crystal, symmetry, system, functional, remark, E_form [eV/atom], experiment
Ge2SeTe, Pm, -, LAK, doubtful: it includes the strain energy of another functional's geometry, 0.01, -
BaNi6Sr, No. 166, 1 + 1 superlattice, MS-PBEl, doubtful: it includes the strain energy of another functional's geometry, 0.05, -
scheelite-type BaMoO4, -, -, rSCAN, doubtful: it includes the strain energy of another functional's geometry, -2.80, formation enthalpy -373.8 kcal/mol (298 K)
NaO3Ta, No. 161, -, LDA, doubtful: it includes the strain energy of another functional's geometry, -3.00, "NaO3Ta (orthorhombic perovskite, Pnma): formation enthalpy -1378 kJ/mol, or -2.856 eV/atom (powder, 298 K, oxide melt solution calorimetry with thermochemical cycle)"
CrHf2Zn, No. 123, -, r2SCAN+rVV10, -, -0.01, -
Co2Ni3Pd, No. 156, -, PBEsol, -, 0.08, -
CoFeIr4Mo2, No. 47, 2 + 2 superlattice, rVV10, doubtful: it includes the strain energy of another functional's geometry, -0.14, -
YLu, P-6m2, 3 + 3 superlattice, MACE-MPA-0 (machine-learned potential), -, 0.01, -
BaS3, No. 41, -, LDA, doubtful: it includes the strain energy of another functional's geometry, -1.20, -
AuCdY, No. 123, -, r2SCAN, -, -0.60, -
Hf8MoV, No. 10, 1 + 1 superlattice, BEEF-vdW, doubtful: it includes the strain energy of another functional's geometry, 0.08, -
Ba2ZrNbO6, Pmma, 2 + 2 superlattice, r2SCAN, -, -3.40, -
HfN2Nb4Zr, No. 99, 1 + 1 superlattice, PET-OMAD-S (machine-learned potential), -, -0.93, -
CaIrPtSi2, P4/nmm, -, HSE06, -, -1.05, -
IrMnPt2, No. 123, -, PET-OMat-S (machine-learned potential), not the ground state, -0.24, -
Cu3Ni3Ti4, No. 65, 1 + 1 superlattice, HSE06, -, -0.24, -
LiMgIr4Sn4, Pmm2, 1 + 1 superlattice, PBEsol, -, -0.30, -
AuCaCoGeSi, No. 44, 3 + 3 superlattice, PBEsol, -, -0.45, -
FPSrZn, No. 129, -, r2SCAN, -, -2.12, -
Ca4CdMg3, No. 229, -, PET-OMat-S (machine-learned potential), -, -0.14, -
As2CsNaZn2, No. 99, -, HSE06, -, -0.49, -
CHf2Zr2, No. 123, 1 + 1 superlattice, vdW-DF-cx, doubtful: it includes the strain energy of another functional's geometry, -0.29, -
FeZr2, No. 139, -, MS-B86bl, -, -0.11, -
Br2ClCsSn, No. 38, -, r2SCAN, doubtful: it includes the strain energy of another functional's geometry, -1.53, -